Within DFT-PBEsol, Mn$_{4}$IrPt$_{3}$Sn$_{4}$ in P$\bar{4}$3m, cubic is found to have a volume of 19.0 Å³ per atom.
Within r2SCAN+D4, InAl$_{2}$NP$_{2}$ in Imm2, orthorhombic is found to have a volume of 18.1 Å³ per atom.
Ba$_{2}$IrAl in R3m, rhombohedral was studied in HSE12s, where its volume equals 37.1 Å³ per atom.
Within PET-OMAD-S (machine-learned potential), Lu$_{4}$Te$_{2}$SeS in P2/m, monoclinic is found to have a volume of 23.6 Å³ per atom.
ZrMoN$_{2}$ in Pnma, orthorhombic was studied in DFT-r2SCAN, where its volume equals 11.0 Å³ per atom.
Within DFT-r2SCAN, MgZn$_{2}$O$_{3}$ in Cc, monoclinic is found to have a volume of 11.8 Å³ per atom.
Within DFT-PBEsol, Mg$_{2}$Zn$_{4}$Se$_{4}$TeS in Cm, monoclinic is found to have a volume of 24.0 Å³ per atom.
Au2CuSn3 in P6322 was studied in PET-MAD-S 1.6 (machine-learned potential), where its volume equals 21.7 Å³ per atom.
Cu$_{2}$Co$_{2}$Al$_{7}$ in C2/m, monoclinic was studied in DFT-r2SCAN, where its volume equals 13.3 Å³ per atom.
Within MACE-MPA-0 (machine-learned potential), BaTaNO2 in Imma is found to have a volume of 14.3 Å³ per atom.
Within r2SCAN+rVV10, SrGe$_{2}$Br$_{6}$ in C2/m, monoclinic is found to have a volume of 31.8 Å³ per atom.
Zr$_{4}$Ag$_{4}$Si$_{3}$Ge$_{5}$ in I4mm, tetragonal was studied in DFT-r2SCAN, where its volume equals 17.7 Å³ per atom.
Mg$_{2}$La$_{3}$In in P4/mmm, tetragonal was studied in MACE-MPA-0 (machine-learned potential), where its volume equals 31.0 Å³ per atom.
CoIr$_{3}$In$_{8}$ in P422, tetragonal was studied in DFT-PBEsol, where its volume equals 19.3 Å³ per atom.
NaSrPb$_{3}$B$_{3}$N$_{6}$ in R$\bar{3}$m, rhombohedral was studied in DFT-r2SCAN, where its volume equals 15.5 Å³ per atom.
SrPt$_{2}$In$_{2}$ in P2$_{1}$/m, monoclinic was studied in DFT-PBEsol, where its volume equals 23.0 Å³ per atom.
CaTiIr$_{2}$Ge in I$\bar{4}$m2, tetragonal was studied in DFT-r2SCAN, where its volume equals 18.5 Å³ per atom.
D019 WIr$_{3}$ was studied in PET-OMat-S (machine-learned potential), where its volume equals 14.7 Å³ per atom. In the lab, it shows a volume of 14.35 Å³/atom (diffraction).
Fe$_{4}$CoPdNi$_{2}$ in I4mm, tetragonal was studied in DFT-r2SCAN, where its volume equals 11.9 Å³ per atom.
Within DFT-PBEsol, BaTaO$_{3}$ in Pm$\bar{3}$m, cubic is found to have a volume of 13.5 Å³ per atom.
Mn$_{4}$Co$_{2}$SnSi in P$\bar{4}$m2, tetragonal was studied in PET-OMat-S (machine-learned potential), where its volume equals 12.3 Å³ per atom.
Within PET-OMAD-S (machine-learned potential), MgZr$_{2}$As$_{2}$ in P4/mbm, tetragonal is found to have a volume of 18.7 Å³ per atom.
A15 Ta$_{3}$Sn was studied in DFT-HSE06, where its volume equals 18.5 Å³ per atom. Measurements on it find a volume of 18.36 Å³/atom (diffraction).
Within DFT-PBEsol, Ag$_{2}$HgGeS$_{3}$Te in Cm, monoclinic is found to have a volume of 24.2 Å³ per atom.
Within DFT-r2SCAN, CdHg3Mg4S2Se6 in Cm is found to have a volume of 26.9 Å³ per atom.
HfWO$_{5}$ in P1, triclinic was studied in DFT-PBEsol (remark: doubtful: it relaxed to a cell whose proportions differ from the given one's by over 8%), where its volume equals 13.7 Å³ per atom.
CsRbPdS2 in Imm2 was studied in DFT-HSE06, where its volume equals 28.1 Å³ per atom.
Rb$_{3}$TaSe$_{2}$Po$_{2}$ in Fmm2, orthorhombic was studied in DFT (LDA), where its volume equals 37.3 Å³ per atom.
Pb$_{4}$Sn$_{4}$S$_{2}$Te$_{5}$Se in P2/m, monoclinic was studied in DFT-PBEsol, where its volume equals 29.6 Å³ per atom.
Within DFT-r2SCAN, Ti$_{7}$Rh in Immm, orthorhombic is found to have a volume of 16.5 Å³ per atom.
BaPb3Cu4Te8 in I4mm was studied in MACE-MPA-0 (machine-learned potential), where its volume equals 30.7 Å³ per atom.
FeNiGe in P$\bar{6}$2m, hexagonal was studied in DFT-PBEsol, where its volume equals 12.1 Å³ per atom.